Simulation summary

ordered Rb0.75Li0.25Ge (Pnma) was studied in DFT (PBEsol) (remark: doubtful), where its hole mass (harmonic mean over directions) equals 0.649 m_e.
Fe3Pd2 (R-3m) was studied in DFT (PBEsol), where its density of states within about 0.2 eV of the Fermi level equals 1.050 states/eV per atom, its spin polarisation near the Fermi level equals -70.81 % and its largest spin moment on one atom equals 2.977 μB.
rutile VO2 (P42/mnm) (-2.4% uniaxial strain along [001]) was studied in DFT (PBEsol), where its calculated band gap equals 0.00 eV. Experiment gives unstrained VO2 (phase not stated) a band gap of 0.6 eV (approximate value).
cubic perovskite SnPbO3 was studied in r²SCANh, where its calculated smallest direct gap equals 4.133 eV. When SnPbO3 (Fd-3m) is measured, the band gap is 2.8 eV (powder, UV-vis diffuse reflectance).
ordered AlSb0.5As0.5 (R3m) (-0.8% isotropic strain within the (0001) plane) was studied in PET-OMat-S (machine-learned potential), where its lowest optical phonon at the zone centre (negative if imaginary) equals 57.19 cm⁻¹.
Zr2Ba2N3F3 (P4mm) (-1% isotropic strain within the (001) plane) was studied in PET-OMAD-S (machine-learned potential), where its energy relative to the unstrained cell equals 2.378 meV/atom and its mean in-plane stress, positive in tension equals -2.219 GPa.
Within DFT (r2SCAN), NbMoN2 (P-3m1) (+2% biaxial strain in the (0001) plane, other dimensions held) is found to have a density of states within about 0.2 eV of the Fermi level of 0.415 states/eV per atom, a mean Fermi velocity of 5.680 10⁵ m/s, an energy relative to the unstrained cell of 18.59 meV/atom and a mean in-plane stress, positive in tension of 13.92 GPa.
AlBi2LaO6 (Pmn21) was studied in r²SCAN+D4 (remark: doubtful: it includes the strain energy of another functional's geometry), where its formation energy equals -2.31 eV/atom.
Cu3NaO2 (R-3m) (2.5 GPa) was studied in r²SCAN+D3(BJ), where its calculated smallest direct gap equals 1.570 eV.
A sheet of ZrSe2 (-1.2% uniaxial strain along a shortest lattice vector) was studied in DFT (PBEsol) (remark: without LO-TO splitting), where its highest zone-center phonon equals 260 cm-1.
A nanosheet of Sb2SeTe2 (-1% uniaxial strain along the shortest lattice vector) was studied in MACE-MPA-0 (machine-learned potential), where its lowest optical phonon at the zone centre (negative if imaginary) equals 49.55 cm⁻¹.
Within DFT (PBEsol), Ce4Se3O4 (Amm2) is found to have a density of 7.093 g/cm³, a mean distance to the nearest neighbour of 2.455 Å, a lattice constant a of 8.506 Å, a lattice constant b of 3.836 Å, a lattice constant c of 12.36 Å and a mean distance from the Ce site to its 4 nearest neighbours of 2.350 Å. Experiment gives it a density of 6.29 g/cm³ (directly measured density) and a = 8.514 Å (single crystal, single-crystal X-ray diffraction, on the paper's own axes).
Within DFT (PBE), GeSi11 (Cm) (on the lattice of SnSi11) is found to have a mean distance to the nearest neighbour of 2.402 Å and a mean distance from the Ge site to its 4 nearest neighbours of 2.441 Å.
Within DFT (PBE), Co2PtNi (Cmmm) is found to have a density of 12.54 g/cm³, a mean distance to the nearest neighbour of 2.557 Å, a lattice constant a of 5.115 Å, a lattice constant b of 7.368 Å, a lattice constant c of 2.612 Å and a mean distance from the Ni site to its 12 nearest neighbours of 2.592 Å.
Te (Pm-3m) was studied in DFT-LDA, where its density of states within about 0.4 eV of the Fermi level equals 0.542 states/eV per atom and its energy relative to the P3121 structure equals 13.35 meV/atom.
GeTi2O6 (C2) was studied in mBJ (remark: doubtful), where its electron effective mass equals 2.16 m_e.
Ca3CTe (Pm-3m) (under uniaxial strain of -2.25% in the [001] direction) was studied in DFT (PBEsol), where its energy relative to the unstrained cell equals 3.965 meV/atom and its uniaxial stress, positive in tension equals -2.480 GPa.
Within AM05, Pd (Fm-3m) is found to have a volume of 14.5 Å³/atom. As measured, it has a volume of 14.75 Å³/atom (diffraction).
Hf2Ge2TeO (P4mm) was studied in DFT (PBE), where its calculated band gap equals 0.00 eV.
Within hybrid DFT (HSE06), Cd3ZnMg2SSe5 (P3m1) is found to have a calculated band gap of 1.88 eV.
Pt2Mn2LaAs6 (C2/c) was studied in DFT (PBE), where its lattice constant a equals 8.930 Å, its lattice constant b equals 8.374 Å, its lattice constant c equals 11.53 Å and its β of the conventional cell equals 101.5 °.
Within DFT (PBEsol), Ru2Ni (P4/nmm) (+2% biaxial strain in the (100) plane) is found to have a calculated band gap of 0.00 eV.
ordered Ga0.5Al0.5N (C2/m) (at the lattice parameters of ScAlN2) was studied in DFT (PBEsol), where its lowest optical phonon at the zone centre (negative if imaginary) equals 120.2 cm⁻¹, its mean electronic relative permittivity equals 7.426 and its long-wavelength refractive index (mean over directions) equals 2.725. When Ga0.5Al0.5N (alloy, P63mc) is measured, the electronic permittivity is 4.4 (film, in the basal plane, infrared ellipsometry).
ordered Mg0.5Cd0.5SnO3 (R3) (+1% isotropic strain within the (0001) plane) was studied in PBEsol+D3, where its hole mass (harmonic mean over directions) equals 2.180 m_e.